How well do first-principles methods describe C8H20Cl4Se2Sn (P21/c)?

### Volume
| source | value | notes |
|---|---|---|
| r2SCAN+D3(BJ) | 11.65 Å³/atom | calculated |
| rVV10 | 11.67 Å³/atom | calculated |
| r2SCAN+D3(BJ)-ATM | 11.79 Å³/atom | calculated |
| PET-OMAD-S+D3(BJ) (machine-learned potential) | 11.06 Å³/atom | calculated |
| expt. | 11.92 Å³/atom | 120 K, diffraction |